monoclinic Br3 C2 N1 (P2$_1$/c) (at 1.5 gigapascals) was studied in r2SCAN+D3(BJ)-ATM, where its electron effective mass equals 2.09 electron masses.
hexagonal Hf1 P4 Ta6 (P$\bar{6}$m2) was studied in HSE06, where its formation energy equals -0.85 eV per atom.
orthorhombic Cd1 F4 Sr1 (Cmcm) was studied in r2SCAN, where its density equals 4.396 g/cm³, its mean distance to the nearest neighbour equals 2.266 Å, its lattice constant a equals 4.209 Å and its mean distance from the Cd site to its 6 nearest neighbours equals 2.224 Å.
Within HSE06, orthorhombic La2 Ni1 Sb1 (Pnma) (under uniaxial strain of -2% in the [001] direction) is found to have a volume of 27.4 Å³ per atom.
MnPtCu2 (P4/mmm) was studied in PBEsol, where its orbital moment of the most magnetic element equals 0.011 μB.
Within MACE-MPA-0 (machine-learned potential), rhombohedral C4 Ti2 V1 W1 (R$\bar{3}$m) is found to have a shear modulus (Hill average) of 187.2 GPa, a Young's modulus (Hill average) of 469.0 GPa, an elastic constant C11 of 576.5 GPa, an elastic constant C12 of 189.0 GPa, an elastic constant C13 of 213.0 GPa and an elastic constant C33 of 468.8 GPa.
Al6Te7Se (Pm) (at 0.5 GPa) was studied in rev-vdW-DF2, where its volume equals 26.1 Å³ per atom.
Within r2SCAN, BaZnPbGa2 (Imm2) is found to have a volume of 25.1 Å³ per atom.
Within WC, tetragonal Ag1 Cr1 Li1 O4 (I$\bar{4}$) (under uniaxial strain of +1.2% in the [001] direction) is found to have an energy relative to the unstrained cell of 0.147 meV/atom and a uniaxial stress, positive in tension of 0.285 GPa.
Within rVV10, SnTaPt2Se8 (P2/m) (remark: without LO-TO splitting) is found to have a highest zone-center phonon of 222 cm⁻¹.
As measured, WSe2 (single layer, P63/mmc) has a hole mass of 0.54 m_e (monolayer, film, ARPES). Within mTASK, hexagonal tungsten diselenide (WSe$_2$) (P$\bar{6}$m2) ([11$\bar{2}$0]–[1$\bar{1}$00] shear strain: +1.8%) is found to have a hole mass (harmonic mean over directions) of 0.904 m_e.
trigonal Co1 F6 Ru1 (P312) was studied in r2SCAN, where its formation energy equals -2.05 eV per atom.
Cd4ZnSeTe4 (I-4m2) was studied in PBEsol, where its formation energy equals -0.41 eV per atom.
cubic Co7 Fe1 (Fm$\bar{3}$m) was studied in MS-B86bl, where its volume equals 11.0 Å³ per atom.
Within PBEsol, cubic Cl1 F1 H8 N2 (F$\bar{4}$3m) is found to have a volume of 7.6 Å³ per atom.
Within PET-OMat-S (machine-learned potential), PdAu2In6 (C2/c) is found to have a shear modulus (Hill average) of 23.49 GPa, a Young's modulus (Hill average) of 62.20 GPa, a highest zone-centre vibration of the computed cell of 154.0 cm⁻¹, an energy relative to the Immm order of 0.060 meV/atom, a Poisson's ratio (Hill average) of 0.324 and a longitudinal speed of sound in a polycrystal of 3.143 km/s.
Within LDA, orthorhombic carbon dioxide (CO$_2$) (Pnma) (input geometry: Pna21, No. 33) (remark: doubtful: it includes the strain energy of another functional's geometry) is found to have an energy relative to the Pnma structure of -0.16 meV/atom.
Within LDA, orthorhombic Au1 Cs3 Ge4 (Pmmn) (remark: doubtful: it includes the strain energy of another functional's geometry) is found to have a formation energy of -0.30 eV per atom.
orthorhombic Ir1 Ni5 Ta1 Ti1 (Pmm2) was studied in PBEsol (remark: without LO-TO splitting), where its highest zone-center phonon equals 271 cm⁻¹.
Within MS0, tetragonal As1 Br2 Pb4 Sb1 (I$\bar{4}$m2) (biaxial ε$_∥$ = +3%, (001) plane) is found to have a volume of 33.9 Å³ per atom.
Within PBEsol, rhombohedral ordered Hg$_{0.75}$Zn$_{0.25}$S$_{0.25}$Te$_{0.75}$ (R3m) is found to have a volume of 30.3 Å³ per atom.
Within AK13, cubic Be1 Mg3 S4 (P$\bar{4}$3m) (remark: doubtful) is found to have an electron effective mass of 0.56 electron masses.
Within HSE06, Fe4InGaN2 (P-6m2) (remark: doubtful) is found to have a formation energy of 0.10 eV per atom.
Within HSE06, trigonal Ac1 Li2 Na1 P2 (P$\bar{3}$m1) is found to have a computed smallest direct gap of 1.867 eV and a hole mass (harmonic mean over directions) of 0.436 m_e.